Computed values

compound, symmetry, system, experiment, method, mean atomic volume [Å³/atom]
Ti2NbN3, Immm, -, -, PET-MAD-S 1.6 (machine-learned potential), 10
V8Mn2O15F5, Amm2, -, -, PBE+U, 11
zinc telluride, R3m, -, ZnTe (F-43m): volume 28.22 Å³/atom (diffraction), r2SCAN meta-GGA, 29
H2TeO4, P212121, -, -, MACE-MPA-0+D3(BJ) (machine-learned potential), 12
wurtzite silicon carbide, -, -, volume 10.34 Å³/atom (diffraction), AM05, 10
α-chromium, -, -, volume 11.99 Å³/atom (diffraction), LAK, 12
YScN2, R-3m, -, -, DFT-LDA, 12
SiGe2N4, P2_1/m, -, -, PET-OMAD-S (machine-learned potential), 12
Zr2NbO6, P-3m1, +2% biaxial strain in the (0001) plane, -, GGA-PBE, 11
lithium niobate, P2_1/c, -1.5% uniaxial strain along [010], "unstrained LiNbO3 (R3c): volume 10.61 Å³/atom (293 K, diffraction)", PET-MAD-S 1.6 (machine-learned potential), 12
Ba3HfSn2O9, P4/mmm, -, -, r2SCAN meta-GGA, 14
InGaNAs, R3m, -2% uniaxial strain along [0001], -, SevenNet-l3i5 (machine-learned potential), 19